r²SCAN linear response, mean field run on ZnFe₃O₆ [R3], transition: Curie finished: TC^MFA (linear response) = 1103 K
r²SCANh run on LaScSe3 [Pnma] finished: formation energy per atom = -2.24 eV/atom
r²SCAN run on La₃Mn₄Al₄ [I4/mmm] finished: max. atomic moment = 3.91 Bohr magnetons, μ_0M_s = 0.00 T, unsigned degree of spin polarisation at EF = 0.0 %, energy gain of the FM state over the most stable alternative spin configuration = -113 meV per magnetic atom
r²SCAN run on NaCaAl₄ [R3̄m] finished: volume per atom = 20.8 Å3/atom
r²SCAN run on MgReO3 [R3c] finished: D_calc = 8.03 g/cc, formation energy ΔEcp relative to the most competing phases = 121 meV/atom, E_coh per atom = 5.61 eV/atom
r²SCAN+rVV10 run on Na3CrP2 [Ibam] finished: D_calc = 2.35 g/cc, E_coh per atom = 2.83 eV/atom, density of states at the Fermi level = 0.275 per eV per atom
r²SCAN run on TaCo₂Ni [Ama2] finished: formation energy per atom = -0.18 eV/atom
r²SCAN+rVV10 run on CsNaTiO₃ [Cmcm] finished: bulk modulus B0 = 68 GPa
HSE run on Ba₃SnI₂ [C2/m] finished: calculated Eg = 0.40 eV
r²SCAN run on cubic perovskite TlMnF₃ finished: max. atomic moment = 4.22 Bohr magnetons, μ_0M_s = 0.00 T, energy gain of the FM state over the most stable alternative spin configuration = -41 meV per magnetic atom; vs measured: ordered moment = 4.9 μB (cubic perovskite, for Mn, 4.2 K, neutron diffraction)
r²SCAN run on LiMg₂PS [R3m] finished: calculated Eg = 2.54 eV
r²SCAN run on HfMn₂Si₂ [I4/mmm] finished: max. atomic moment = 2.26 Bohr magnetons, μ_0M_s = 0.71 T, unsigned degree of spin polarisation at EF = 10 %, energy gain of the FM state over the most stable alternative spin configuration = 21 meV per magnetic atom
r²SCAN run on BaMgSi [P2₁3] finished: D_calc = 3.33 g/cc, formation energy ΔEcp relative to the most competing phases = 88 meV/atom, E_coh per atom = 3.19 eV/atom; vs measured: BaMgSi (anti-PbFCl type, P4/nmm): density = 3.76 g/cm³ (from cell volume, X-ray)
r²SCAN run on Os₂ZrSn [Fm3̄m] finished: D_calc = 14.46 g/cc, formation energy ΔEcp relative to the most competing phases = 56 meV/atom, E_coh per atom = 6.58 eV/atom
r²SCAN+rVV10 run on Tl2BrCl [Fd-3m] finished: volume per atom = 34.0 Å3/atom
GGA-PBE run on calcite-type FeBO₃ [R3̄c] finished: volume per atom = 9.2 Å3/atom; vs measured: volume = 8.95 Å³/atom (diffraction)
GGA-PBE run on Li₂MgBr₄ [Cmmm] finished: calculated smallest direct band-gap energy Eg,dir = 4.53 eV
r²SCAN+rVV10 run on KBa₂CrTe₅ [Cmcm] (remark: the magnetic order is undecided) finished: max. atomic moment = 3.18 Bohr magnetons, μ_0M_s = 0.11 T, unsigned degree of spin polarisation at EF = 28 %, energy gain of the FM state over the most stable alternative spin configuration = 3 meV per magnetic atom
HSE run on (HBr)2(SBr2) [C2] finished: calculated Eg = 3.03 eV
r²SCAN run on GdRe₂Si₂ [I4/mmm] finished: shear modulus = 42.1 GPa, Young's modulus (Y) = 117 GPa
r²SCAN run on CsZnAs [P6₃/mmc] finished: optical dielectric constant calculated with r2SCAN = 8.40
r²SCAN with independent particles and HSE06's gap, at long wavelengths run on Lu₂MgTiO₆ [P2₁/c], gap: HSE06, wavelength: 589, thickness: 500 finished: independent-particle refractive index in the long-wavelength limit = 2.07, long-wavelength birefringence in the independent-particle approximation = 0.044
r²SCAN+rVV10 run on HgPt(CN)₂ [Fddd] finished: volume per atom = 16.7 Å3/atom
phonons at Γ and the response to a field (r²SCAN+rVV10) run on tetragonal BiOBr, temperature: 300, carriers: electrons, doping: 19 finished: relative permittivity εr (static, AMSET input) = 44.1, effective polar optical phonon energy ħω_po = 31 meV